Simulation summary

chalcopyrite lithium gallium telluride by BEEF-vdW => volume 31.2 Å3/atom
PrLuSe₃ [Cmcm] by optB88-vdW => volume 26.4 Å3/atom; vs expt.: volume 25.67 Å³/atom (193 K, diffraction)
uranium trialuminide [Pm-3m] by optB86b-vdW => volume 19.3 Å3/atom; vs expt.: volume 19.23 Å³/atom (diffraction)
AuCu3-type YPd₃ by HSE => volume 17.2 Å3/atom; vs expt.: volume 16.89 Å³/atom (diffraction)
CoF2 [P42/mnm] by MS2 => volume 11.7 Å3/atom; vs expt.: volume 11.68 Å³/atom (diffraction)
NaCl-type lanthanum phosphide by GGA-PBE => volume 27.7 Å3/atom; vs expt.: volume 27.34 Å³/atom (diffraction)
AlB2-type yttrium diboride [P6/mmm] by r2SCAN+rVV10 => volume 12.1 Å3/atom; vs expt.: volume 12.12 Å³/atom (diffraction)
rhombohedral sulphur by rev-vdW-DF2 => volume 22.8 Å3/atom; vs expt.: volume 23.56 Å³/atom (183 K, diffraction)
γ-cuprous iodide [F-43m] by PET-OMATPES (a learned potential that was trained on r2SCAN), at its own relaxed structure and not DFT's => volume 27.2 Å3/atom; vs expt.: volume 29.08 Å³/atom (diffraction)
PbCuAsS3 [Pmn21] by optB86b-vdW => volume 22.4 Å3/atom; vs expt.: volume 22.44 Å³/atom (diffraction)
La4310 [Cmce] by AM05 => volume 11.7 Å3/atom; vs expt.: volume 12.16 Å³/atom (diffraction)
delta-erbium sesquisulfide by r2SCANh => volume 23.0 Å3/atom; vs expt.: volume 22.95 Å³/atom (diffraction)
Bi2CdS4 [C2/m] by BLYP => volume 28.7 Å3/atom
potassium hexaboride [Pm-3m] by r2SCAN0 => volume 10.6 Å3/atom
chalcopyrite copper indium diselenide [I-42d] by AM05 => volume 24.3 Å3/atom; vs expt.: volume 24.26 Å³/atom (diffraction)
cerium dialuminide [Fd-3m] by SCAN => volume 20.8 Å3/atom; vs expt.: volume 21.74 Å³/atom (diffraction)
413 MAX phase AlTi₄N₃ by LDA => volume 10.8 Å3/atom; vs expt.: volume 11.33 Å³/atom (diffraction)
KEuSiS₄ [P2₁] by rev-vdW-DF2 => volume 24.8 Å3/atom; vs expt.: volume 24.64 Å³/atom (170 K, diffraction)
SrIn2O4 [Pnma] by r²SCAN => volume 13.3 Å3/atom; vs expt.: volume 13.10 Å³/atom (diffraction)
demicheleite-(I) (bismuth sulfide iodide) by rev-vdW-DF2 => volume 30.8 Å3/atom; vs expt.: volume 29.62 Å³/atom (diffraction)
RbAg₂SbS₄ [P3₂21] by GGA-PBEsol => volume 26.0 Å3/atom; vs expt.: volume 26.49 Å³/atom (diffraction)
α-InCl [P213] by r²SCAN => volume 29.5 Å3/atom; vs expt.: volume 29.56 Å³/atom (diffraction)
B3 aluminium phosphide by optB88-vdW => volume 20.8 Å3/atom
Heusler Ni₂HfGa by r2SCAN-L => volume 13.9 Å3/atom; vs expt.: volume 13.81 Å³/atom (diffraction)
V2AlC MAX phase [P63/mmc] by vdW-DF-cx => volume 11.8 Å3/atom
K4Nb6O17 [Pna21] by GGA-PBE => volume 16.1 Å3/atom; vs expt.: volume 15.55 Å³/atom (diffraction)
NbSe3 [P21/m] by LAK => volume 23.7 Å3/atom; vs expt.: volume 21.24 Å³/atom (diffraction)
Cd2SiO4 [Fddd] by BEEF-vdW => volume 13.2 Å3/atom
tungsten oxide tetrafluoride [P-1] by revPBE+D3 (remark: D3 may have made this false) => volume 15.9 Å3/atom; vs expt.: WOF4 (C2/m): volume 14.86 Å³/atom (diffraction)
wolframite nickel(II) tungstate by revPBE => volume 11.2 Å3/atom; vs expt.: volume 10.65 Å³/atom (diffraction)
orthorhombic barium carbonate [Pnma] by HSE => volume 15.4 Å3/atom; vs expt.: volume 15.19 Å³/atom (diffraction)
Ca2N [R-3m] by HSE06+D3 => volume 22.6 Å3/atom; vs expt.: volume 24.02 Å³/atom (298 K, diffraction)